Calculated properties

- tetragonal SnGa₄Sb₂Se (I4̄2m): QSGW with the vertex bandgap Eg (QSGW + vertex) 0.73 eV, Eg^dir (QSGW + vertex) 0.73 eV
- Hg2Ge2AsP3 (C2): QSGW with the vertex bandgap Eg (QSGW + vertex) 0.52 eV, Eg^dir (QSGW + vertex) 0.52 eV
- monoclinic ordered CuBSe₁.₅S₀.₅ (C2): QSGW with the vertex bandgap Eg (QSGW + vertex) 2.64 eV, Eg^dir (QSGW + vertex) 2.64 eV
- tetragonal ordered Mg₀.₄Cd₀.₆Te₀.₂S₀.₈ (I4̄m2): QSGW with the vertex bandgap Eg (QSGW + vertex) 2.40 eV, Eg^dir (QSGW + vertex) 2.54 eV
- Mg3SbN (Pm-3m): QSGW with the vertex bandgap Eg (QSGW + vertex) 1.85 eV, Eg^dir (QSGW + vertex) 2.05 eV; vs observed: Mg3SbN (Pm-3m): smallest direct gap 1.3 eV (film, 295 K, optical absorption onset)
- monoclinic NbInO₄: QSGW with the vertex bandgap Eg (QSGW + vertex) 5.84 eV, Eg^dir (QSGW + vertex) 6.00 eV
- monoclinic CdCu₂GeTe₃S (Cm): QSGW with the vertex bandgap Eg (QSGW + vertex) 0.97 eV, Eg^dir (QSGW + vertex) 0.97 eV